{"formula": "AgPdAu6", "sg": "I4/mmm, No. 139", "xc": "r2SCAN meta-GGA", "volume [Å³ per atom]": 17.1}
{"formula": "B2NP", "sg": "I-42d, No. 122", "case": "[100] axis strained uniaxially by +1%", "xc": "vdW-DF-cx", "volume [Å³ per atom]": 8.7}
{"formula": "AlBN2", "sg": "R3m", "xc": "PET-OMat-S (machine-learned potential)", "volume [Å³ per atom]": 8.3}
{"formula": "alpha-rhombohedral boron", "case": "[11-20] axis strained uniaxially by -0.75%", "xc": "rMS-RPBEl", "volume [Å³ per atom]": 7.3, "experiment": "unstrained B (R-3m): volume 7.32 Å³/atom (diffraction)"}
{"formula": "Rb2PtTe2", "sg": "Immm, No. 71", "xc": "r2SCAN meta-GGA", "volume [Å³ per atom]": 35.4}
{"formula": "Zr2SnSe3Te3", "sg": "P3m1, No. 156", "xc": "rVV10", "volume [Å³ per atom]": 29.6}
{"formula": "ZnAlAsSe", "sg": "R3m, No. 160", "case": "under biaxial strain of -0.5% in the (0001) plane", "xc": "PBEsol+D3", "volume [Å³ per atom]": 21.9}
{"formula": "pyrite-type SiN2", "xc": "GFN1-xTB (tight binding)", "volume [Å³ per atom]": 7.7}
{"formula": "FrLiZnTeSe", "sg": "C2221, No. 20", "xc": "DFT (PBEsol)", "volume [Å³ per atom]": 28.4}
{"formula": "Al4NPAs2", "sg": "P-42m", "xc": "r2SCAN+D3(BJ)", "volume [Å³ per atom]": 18.1}
{"formula": "zinc silicon arsenide", "sg": "R3m, No. 160", "xc": "HSE06 hybrid DFT", "volume [Å³ per atom]": 22.0}
{"formula": "1T-niobium ditelluride", "case": "[1-100] axis strained uniaxially by -1.5%", "xc": "BEEF-vdW", "volume [Å³ per atom]": 28.1, "experiment": "unstrained NbTe2 (C2/m): volume 26.20 Å³/atom (diffraction)"}
{"formula": "zinc gallate", "sg": "Imma, No. 74", "xc": "MACE-MPA-0 (machine-learned potential)", "volume [Å³ per atom]": 10.7}
{"formula": "AlIn3Se4", "sg": "Pm-3m", "xc": "DFT-LDA", "volume [Å³ per atom]": 22.9}
{"formula": "La3YS6", "sg": "P3m1, No. 156", "xc": "HSE06 hybrid DFT", "volume [Å³ per atom]": 25.8}
{"formula": "Cs2LaBiS4", "sg": "P2/m", "xc": "PET-OMat-S (machine-learned potential)", "volume [Å³ per atom]": 32.1}
{"formula": "Ba2PdH4", "sg": "I4/mmm, No. 139", "xc": "WC", "volume [Å³ per atom]": 17.0}
{"formula": "Ba3CoO6", "sg": "C2/m, No. 12", "xc": "r2SCAN meta-GGA", "volume [Å³ per atom]": 15.8}
{"formula": "C2BrNO", "sg": "P-1", "case": "at 1.5 GPa", "xc": "r2SCAN+D3(BJ)", "volume [Å³ per atom]": 16.5}
{"formula": "MoSiGe", "sg": "P3212, No. 153", "case": "under biaxial strain of +0.75% in the (0001) plane", "xc": "r2SCAN meta-GGA", "volume [Å³ per atom]": 14.3}
{"formula": "cubic BAs", "sg": "F-43m", "case": "+1.6% uniaxial strain along [110]", "xc": "GFN1-xTB (tight binding)", "volume [Å³ per atom]": 13.2, "experiment": "unstrained BAs (F-43m): volume 13.63 Å³/atom (diffraction)"}
{"formula": "Ga5Sb3N6As2", "sg": "P3m1", "xc": "r2SCAN meta-GGA", "remark": "doubtful: this method may have relaxed the cell to another structure than the given one", "volume [Å³ per atom]": 17.5}
{"formula": "CdPb3Se4", "sg": "Pm-3m, No. 221", "xc": "HSEsol", "volume [Å³ per atom]": 26.9}
{"formula": "RhAsSe", "sg": "P213, No. 198", "case": "under biaxial strain of +0.75% in the (111) plane", "xc": "DFT (PBEsol)", "volume [Å³ per atom]": 17.4}
{"formula": "SrCa2Ga", "sg": "P4/mmm, No. 123", "xc": "r2SCAN meta-GGA", "volume [Å³ per atom]": 35.9}
{"formula": "Na2La2SSe3", "sg": "P3m1, No. 156", "xc": "SevenNet-0+D3(BJ) (machine-learned potential)", "volume [Å³ per atom]": 27.3}
{"formula": "Sr2BiSbO6", "sg": "R-3", "case": "at 2 GPa", "xc": "DFT-LDA", "volume [Å³ per atom]": 14.0}
{"formula": "RuAl3", "sg": "Pm-3n, No. 223", "xc": "DFT-LDA", "volume [Å³ per atom]": 14.1}
{"formula": "Li2HgGeS2Te2", "sg": "C2, No. 5", "xc": "PBEsol+D3(BJ)", "volume [Å³ per atom]": 23.9}
{"formula": "SrAl", "sg": "P63/mmc, No. 194", "xc": "HSE06 hybrid DFT", "volume [Å³ per atom]": 37.2}
{"formula": "calcium nitride", "sg": "P-3m1, No. 164", "case": "under biaxial strain of +2.4% in the (10-10) plane", "xc": "r2SCAN+D3(BJ)-ATM", "volume [Å³ per atom]": 17.2}
{"formula": "La3CoSb", "sg": "Pm-3m, No. 221", "xc": "DFT (PBEsol)", "volume [Å³ per atom]": 28.1}